Computed values

compound  symmetry  case  theory  result  experiment
MnFe3  Pm-3n  -  r2SCAN  density 7.56 g/cm³; energy above competing phases 123 meV/atom; cohesive energy 4.18 eV/atom; states at Fermi level 0.35 per eV per atom  -
NaLiGeF6  P312  -  r²SCAN+rVV10  density 3.46 g/cm³; energy above competing phases 0 meV/atom; cohesive energy 4.33 eV/atom  -
PdV2O6 (11-1) surface  C2/c  -  r²SCAN+U  surface energy 0.5 J/m2  -
MoAl3  Immm  -  r2SCAN  largest atomic moment 0.52 μB; magnetisation 0.00 T; size of the spin polarisation at Fermi level 0.00 %; lead of parallel spins over the best other order -13 meV per magnetic atom  -
Sr2YNbO6  P2_1/c  -  r²SCANh, of the electrons alone, at long wavelengths  birefringence 0.010; refractive index 2.009  -
B19 MgCd  -  -  r2SCAN  volume 21 Å³/atom  volume 21.31 Å³/atom (diffraction)
Cd4TeS3  I-42m  temperature: 300, bands: hse06, carriers: electrons, doping: 19  AMSET without the carriers' screening of phonons (r²SCAN's bands fitted to HSE06's, with spin-orbit coupling)  mobility of electrons at 300 K by AMSET 315 cm²/(V s); mobility of electrons at 300 K by AMSET along the second-best axis 298 cm²/(V s); share of polar phonons in the pure crystal's scattering of electrons at 300 K 93 %; rate at which polar phonons scatter electrons in the pure crystal at 300 K 33.3 per ps; mobility with 10¹⁹ electrons per cm³ at 300 K by AMSET 159 cm²/(V s); conductivity with 10¹⁹ electrons per cm³ at 300 K by AMSET 255 S/cm  -
Cu2HgSiSe3S  Cm  -  r2SCAN  formation energy -0.4 eV/atom  -
PrTiN2  Pmmn  -  r2SCAN  density 6.57 g/cm³; energy above competing phases 46 meV/atom; states at Fermi level 0.37 per eV per atom  -
Zr4Ga2S  C2/m  -  r2SCAN  ratio of the second-greatest to the greatest of the three principal plasma energies 0.98; share of sunlight that a flat surface absorbs 47 %; transmittance of daylight through a film 10 nm thick 26 %; plasmonic quality −ε1/ε2 at 633 nm 0.00; reflectance at 633 nm 51 %; contrast of the reflectance between polarisations at 633 nm 5 points  -
La5Ag2  C2/c  no spin  r2SCAN  density 6.52 g/cm³; cohesive energy 3.74 eV/atom; states at Fermi level 0.951 per eV per atom  -
CdS  P6_3mc  -  HSE06  lattice thermal conductivity in its best direction at 300 K by the Boltzmann equation in HSE06 13.15 W/(m K)  -
Sc4SbS2  C2/m  spin-orbit: if heavy  the bands' velocities (r²SCAN, with PBEsol's spin-orbit correction)  plasma energy in r2SCAN, with any correction for spin-orbit coupling 2.42 eV  -
BaRh2Ga2  I4/mmm  -  r²SCAN, from the optical spectrum  plasma energy of the free electrons 2.76 eV  -
Ba3Cu4As4  C2/m  -  r²SCAN, with independent particles  film's extinction coefficient k at 365 nm 1.71; film's refractive index n at 365 nm 2.55  -
Ag2MgSiTe4  I-4  temperature: 300  Boltzmann equation in the hybrid HSE06  mean lattice thermal conductivity at 300 K by the Boltzmann equation in HSE06 1.12 W/(m K); lattice thermal conductivity in its worst direction at 300 K by the Boltzmann equation in HSE06 1.09 W/(m K); ratio of the best direction's lattice thermal conductivity to the worst's at 300 K by the Boltzmann equation in HSE06 1.09; mean width of the phonons, as a share of their frequency, in HSE06 at 300 K 3.8 %; share of the lattice thermal conductivity that is tunnelling between modes at 300 K by the Boltzmann equation in HSE06 7.60 %  -